WMoS4 [Cm]
functional: PBE+D3(BJ)
lattice parameter along the a axis: 12.15 angstrom
b-axis lattice constant: 3.155 angstrom
lattice parameter c: 5.465 angstrom
crystal density: 6.540 g cm⁻³
mean distance to the closest neighbouring atom: 2.402 angstrom
angle between the a and c axes of the conventional cell: 98.63 deg

B-tantalum(V) oxide, N on the O site (site 1 of 3), 5% N-doped
functional: DFT-r2SCAN
lattice parameter along the a axis: 12.92 angstrom
b-axis lattice constant: 4.875 angstrom
lattice parameter c: 5.545 angstrom
average nearest-neighbor distance at the 2-coordinate dopant site: 1.982 angstrom
volumetric strain based on volume per atom: 0.781 %

LaSi [Cmcm]
functional: DFT-PBE
lattice parameter along the a axis: 4.586 angstrom
b-axis lattice constant: 13.42 angstrom
lattice parameter c: 6.648 angstrom
crystal density: 5.422 g cm⁻³
mean distance to the closest neighbouring atom: 2.821 angstrom
separation of the closest pair of atoms: 2.491 angstrom
measured: a = 4.562, b = 13.48, c = 6.626 Å (on the paper's own axes); LaSi (orthorhombic, Pnma): density 5.386 g/cm³ (X-ray density)

Co2NiSi6 [Immm]
functional: DFT-PBE
lattice parameter along the a axis: 3.794 angstrom
b-axis lattice constant: 5.384 angstrom
lattice parameter c: 11.40 angstrom
crystal density: 4.923 g cm⁻³
mean distance to the closest neighbouring atom: 2.318 angstrom
separation of the closest pair of atoms: 2.313 angstrom

VTaNbC3 [P3m1], Mo on the vanadium site, 1 of 4 replaced
functional: DFT-r2SCAN
lattice parameter along the a axis: 3.118 angstrom
lattice parameter c: 7.563 angstrom
average nearest-neighbor distance at the 6-coordinate dopant site: 2.183 angstrom
volumetric strain based on volume per atom: 1.217 %

In2AlN3 [Cm]
functional: DFT-r2SCAN
lattice parameter along the a axis: 17.69 angstrom
b-axis lattice constant: 3.379 angstrom
lattice parameter c: 5.513 angstrom

GaAlNP [P3m1], Ge on the Ga site (next to 4 N), 1 of 8 replaced
functional: DFT-PBEsol
lattice parameter along the a axis: 3.539 angstrom
lattice parameter c: 11.57 angstrom
average nearest-neighbor distance at the 4-coordinate dopant site: 2.009 angstrom
volumetric strain based on volume per atom: 1.024 %

rock-salt HfC [Fm-3m], Sc substituting for Hf, 1 in 16
functional: DFT-PBE
lattice parameter along the a axis: 4.648 angstrom
average nearest-neighbor distance at the 6-coordinate dopant site: 2.345 angstrom
volumetric strain based on volume per atom: 0.036 %

B3 magnesium selenide, Fe on the Mg site, 1 of 27 replaced
functional: DFT-PBEsol
lattice parameter along the a axis: 5.924 angstrom
average nearest-neighbor distance at the 4-coordinate dopant site: 2.449 angstrom
volumetric strain based on volume per atom: -0.626 %

Ga2AlP3 [P3m1], S on the P site (site 3 of 6), 16.7% S-doped
functional: DFT-PBEsol
lattice parameter along the a axis: 3.887 angstrom
lattice parameter c: 18.59 angstrom
average nearest-neighbor distance at the 4-coordinate dopant site: 2.375 angstrom
volumetric strain based on volume per atom: 0.237 %

ZnSnAsP [Cc]
functional: DFT-r2SCAN
lattice parameter along the a axis: 8.141 angstrom
b-axis lattice constant: 8.143 angstrom
lattice parameter c: 7.059 angstrom

RuNiGeSi [P21]
functional: DFT-PBEsol
lattice parameter along the a axis: 4.628 angstrom
b-axis lattice constant: 4.722 angstrom
lattice parameter c: 4.634 angstrom
crystal density: 8.544 g cm⁻³
mean distance to the closest neighbouring atom: 2.382 angstrom
angle between the a and c axes of the conventional cell: 90.48 deg

NaY2ScS4 [C2/m]
functional: DFT-PBE
lattice parameter along the a axis: 12.76 angstrom
b-axis lattice constant: 3.872 angstrom
lattice parameter c: 6.763 angstrom
crystal density: 3.780 g cm⁻³
mean distance to the closest neighbouring atom: 2.698 angstrom
angle between the a and c axes of the conventional cell: 100.6 deg

LiB2C4 [Amm2]
functional: DFT-PBEsol
lattice parameter along the a axis: 3.610 angstrom
b-axis lattice constant: 7.894 angstrom
lattice parameter c: 4.521 angstrom
crystal density: 1.975 g cm⁻³
mean distance to the closest neighbouring atom: 1.598 angstrom
separation of the closest pair of atoms: 1.444 angstrom

HfZr2N3 [P-3m1], C on the N site (next to 3 Hf and 3 Zr), 1 of 12 replaced
functional: DFT-PBEsol
lattice parameter along the a axis: 3.216 angstrom
lattice parameter c: 7.867 angstrom
average nearest-neighbor distance at the 6-coordinate dopant site: 2.264 angstrom
volumetric strain based on volume per atom: 0.665 %

aluminium antimonide (AlSb) [P3m1], biaxially strained by +0.8% in the (0001) plane
functional: DFT-PBEsol
lattice parameter along the a axis: 4.385 angstrom
lattice parameter c: 7.131 angstrom

HfTiS4 [P2/m]
functional: PBE+D3(BJ)
lattice parameter along the a axis: 5.637 angstrom
b-axis lattice constant: 3.492 angstrom
lattice parameter c: 6.038 angstrom
crystal density: 4.955 g cm⁻³
mean distance to the closest neighbouring atom: 2.449 angstrom
angle between the a and c axes of the conventional cell: 90.04 deg

sphalerite (zinc(II) sulfide), In on the Zn site, 1 of 16 replaced
functional: DFT-PBEsol
lattice parameter along the a axis: 5.412 angstrom
average nearest-neighbor distance at the 4-coordinate dopant site: 2.598 angstrom
volumetric strain based on volume per atom: 2.854 %

rock-salt lithium chloride
functional: DFT-PBE
lattice parameter along the a axis: 5.145 angstrom
crystal density: 2.068 g cm⁻³
mean distance to the closest neighbouring atom: 2.572 angstrom
average distance from Cl to its 6 nearest neighbors: 2.572 angstrom
measured: a = 5.15 Å (rock salt), density 2.068 g/cm³ (rock-salt, 298 K)

InGaO3 [R3c]
functional: DFT-PBEsol
lattice parameter along the a axis: 5.262 angstrom
lattice parameter c: 13.79 angstrom

HfZrN2 [P4/mmm]
functional: DFT-PBEsol
lattice parameter along the a axis: 3.200 angstrom
lattice parameter c: 4.522 angstrom
crystal density: 10.68 g cm⁻³
mean distance to the closest neighbouring atom: 2.261 angstrom
separation of the closest pair of atoms: 2.261 angstrom

Mg5ZnO6 [P-6m2]
functional: DFT-r2SCAN
lattice parameter along the a axis: 3.478 angstrom
lattice parameter c: 12.62 angstrom

delafossite copper indium oxide, Pb on the Cu site, 1 of 7 replaced
functional: DFT-PBE
lattice parameter along the a axis: 3.361 angstrom
lattice parameter c: 18.11 angstrom
average nearest-neighbor distance at the 2-coordinate dopant site: 2.343 angstrom
volumetric strain based on volume per atom: 3.405 %

HfZr [P-6m2]
functional: DFT-PBE
lattice parameter along the a axis: 3.217 angstrom
lattice parameter c: 5.128 angstrom

GeSi7 [P1], B on the Si site (site 3 of 7), 1 of 28 replaced
functional: DFT-PBEsol
lattice parameter along the a axis: 3.833 angstrom
b-axis lattice constant: 6.617 angstrom
lattice parameter c: 6.630 angstrom
average nearest-neighbor distance at the 4-coordinate dopant site: 2.054 angstrom
volumetric strain based on volume per atom: -2.970 %

Sr2PdO3 [Immm], Fe on the Pd site, 1 of 5 replaced
functional: DFT-PBEsol
lattice parameter along the a axis: 3.512 angstrom
b-axis lattice constant: 3.958 angstrom
lattice parameter c: 12.70 angstrom
average nearest-neighbor distance at the 4-coordinate dopant site: 1.859 angstrom
volumetric strain based on volume per atom: -0.497 %

SbSBr [Pnma], Cl substituting for Br, 1 in 8
functional: PBE+D3(BJ)
lattice parameter along the a axis: 8.154 angstrom
b-axis lattice constant: 3.920 angstrom
lattice parameter c: 9.724 angstrom
average nearest-neighbor distance at the 2-coordinate dopant site: 2.802 angstrom
volumetric strain based on volume per atom: -0.589 %

InAlAsBi [R3m]
functional: DFT-r2SCAN
lattice parameter along the a axis: 4.414 angstrom
lattice parameter c: 21.50 angstrom
crystal density: 5.844 g cm⁻³
mean distance to the closest neighbouring atom: 2.580 angstrom
separation of the closest pair of atoms: 2.456 angstrom

YGa3 [P63/mmc]
functional: DFT-PBEsol
lattice parameter along the a axis: 6.217 angstrom
lattice parameter c: 4.475 angstrom
crystal density: 6.610 g cm⁻³
mean distance to the closest neighbouring atom: 2.811 angstrom
separation of the closest pair of atoms: 2.750 angstrom

Fe8CoNi7 [P2/m], Cu on the Ni site (site 4 of 5), 14.3% Cu-doped
functional: DFT-PBEsol
lattice parameter along the a axis: 4.314 angstrom
b-axis lattice constant: 4.950 angstrom
lattice parameter c: 8.215 angstrom
average nearest-neighbor distance at the 12-coordinate dopant site: 2.488 angstrom
volumetric strain based on volume per atom: 0.607 %

Bi2AlFeO6 [R3]
functional: DFT-PBEsol
remark: not the ground state
lattice parameter along the a axis: 5.474 angstrom
lattice parameter c: 13.56 angstrom

W2MoO9 [Cmmm]
functional: DFT-PBEsol
lattice parameter along the a axis: 7.407 angstrom
b-axis lattice constant: 12.80 angstrom
lattice parameter c: 3.803 angstrom
crystal density: 5.598 g cm⁻³
mean distance to the closest neighbouring atom: 1.901 angstrom
average distance from W to its 6 nearest neighbors: 1.905 angstrom